Calculated properties

r2SCAN+rVV10 predicts that substitutional Fe (Fe_W) in W (1 in every 32 substituted) has a mean density of states in a window of roughly ±0.4 eV centred on EF of 0.418 states/eV per atom, a spin polarization near the Fermi level of 4.22 %, a total spin magnetic moment of the cell of 2.776 Bohr magnetons and a largest local magnetic moment (spin contribution) of 2.752 Bohr magnetons.

DFT (PBE) predicts that the (10-10) surface of Ce2ZrO6 (space group P-3m1) (6.6 Å film) has an electron affinity χ of 3.80 eV.

PBE+D3(BJ) gives Ta2Se5 (space group #59) a cell parameter a of 4.720 Å, a b lattice parameter of 15.27 Å, a unit-cell parameter c of 6.051 Å, a density of 5.764 g cm⁻³, an average nearest-neighbor distance ⟨dNN⟩ of 2.391 Å and an avg. interlayer spacing of 6.051 Å.

BLYP gives L12 Pt3Fe a largest local magnetic moment (spin contribution) of 3.077 Bohr magnetons. In the lab, it shows an ordered moment of 3.3 μB (Cu3Au type, for Fe, atomically ordered, neutron diffraction).

PBE+D3(BJ) predicts that a neutral W vacancy (V_W) (site 2 of 3) in ordered W0.75Mo0.25Se2 (space group #25) (supercell size: 24 atoms, reference: pure elements) has an energy of formation of 4.86 eV.

HSE06@PBE predicts that a substitutional Ta impurity at the Nb site (Ta_Nb) in R-Nb2O5 (1 in every 8 substituted) has a calculated largest Eg near the Fermi energy of 4.038 eV and a calculated electronic gap between occupied and empty levels of 4.038 eV. Experiment gives undoped Nb2O5 (U3O8 type) a band gap of 3.3 eV.

r2SCAN meta-GGA predicts that the CuPt-ordered In0.5Ga0.5As(11-20) surface (slab thickness = 6.2 Å) has an electron affinity χ of 4.57 eV.

DFT (PBEsol) gives a neutral B vacancy in BaB6 (space group R-3m) (under +3% of biaxial strain in the (111) plane, 28-atom cell) (remark: doubtful) a total spin magnetic moment of the cell of 0.157 Bohr magnetons and a largest local magnetic moment (spin contribution) of 0.063 Bohr magnetons.

DFT-LDA gives the (001) surface of low cristobalite (SiO2) (slab thickness = 7.1 Å) an IP of 8.37 eV. Experimentally, SiO2 (amorphous) has an ionisation energy of 9.4 eV.

SevenNet-0 (machine-learned potential) predicts that the (010) surface of diaspore (HAlO2) (space group Pnma) (5.7 Å film) has an E_surf of 1.34 J/m^2. When HAlO2 (boehmite, Cmcm) is measured, the mean surface energy is 0.5 J/m² (surface enthalpy).

DFT (PBEsol) predicts that a substitutional N impurity at the C site (N_C) (site 2 of 6) in TiTa7Al2C6 (space group #156) (5.56% N doping) has a mean density of states in a window of roughly ±0.4 eV centred on EF of 0.284 states/eV per atom.

DFT-LDA predicts that neutral antisite Al on the P sublattice (Al_P) in GaAl2PAs2 (space group #156) (supercell size: 24 atoms, reference: pure elements) (remark: doubtful: it includes the strain energy of another functional's geometry) has an energy of formation of 3.32 eV.

r2SCAN meta-GGA predicts that Si4GeCSn2 (space group #8) has a mean density of states in a window of roughly ±0.4 eV centred on EF of 0.102 states/eV per atom and a Si2GeSn–Si2CSn mixing energy (Cm endmembers as reference) of 4.081 meV per atom.

r2SCAN meta-GGA gives the CaMg2Bi2(0001) surface (space group #164) (slab thickness = 7.6 Å) an IP of 4.01 eV.

WC gives GdY (space group #187) a total magnetic moment per atom of 3.80 μB per atom.

DFT-LDA predicts that PdPtSTe (space group #160) has a mean density of states in a window of roughly ±0.2 eV centred on EF of 0.556 states/eV per atom and a mean carrier speed at the Fermi energy of 6.201 10⁵ m/s.

DFT-LDA gives a neutral Ga vacancy (V_Ga) (site 1 of 3) in ordered Ga0.5Al0.5Sb (space group #8) (supercell size: 36 atoms, reference: pure elements) (remark: doubtful) an energy of formation of 2.08 eV.

r2SCAN meta-GGA predicts that the (010) surface of WNb (space group Cmmm) (9.1 Å film) has a workfunction of 4.67 eV.

DFT (PBEsol) predicts that InAlPSb (space group #8) (ε_biaxial = +2.25%, strain plane (11-20) in the ordered-cell basis) has a calculated electronic gap between occupied and empty levels of 0.000 eV.

optB88-vdW gives the In5GaN6(10-10) surface (space group #157) (slab thickness = 10.4 Å) (remark: doubtful: it includes the strain energy of another functional's geometry) an E_surf of 1.58 J/m^2.

PBE+D3(BJ) predicts that Sn substituting for In (site 2 of 4) in In4TeSe2S (space group P3m1) (1 in 16) has a cell parameter a of 4.086 Å, a unit-cell parameter c of 16.74 Å, a ⟨d⟩ from the doped site to its 4 NNs of 2.778 Å and a change in cell volume per atom of 0.567 %.

PBE+rVV10L predicts that a (110) film of Co (about 8 Å thick, with Ir for the outermost Co) has a total magnetic moment per atom of 1.26 μB per atom.

DFT (PBEsol) predicts that CeRu2Si2 (space group I4/mmm) has a cell parameter a of 4.154 Å and a unit-cell parameter c of 9.602 Å. Measurements on it find a = 4.197, c = 9.797 Å (body-centred tetragonal ThCr2Si2 type, diffraction).

MACE-MPA-0 (machine-learned potential) gives a neutral K vacancy (V_K) in K2PdCl4 (space group #123) (supercell size: 28 atoms, reference: pure elements) an energy of formation of 3.67 eV.